Ru9Zn7Sb8 (Fm-3m): theory against experiment

Lattice constant a: calculated: r2SCAN 11.9 Å | experiment: 11.906 Å (293 K, diffraction)
Volume: calculated: r2SCAN 17.57 Å³/atom | experiment: 17.58 Å³/atom (293 K, diffraction)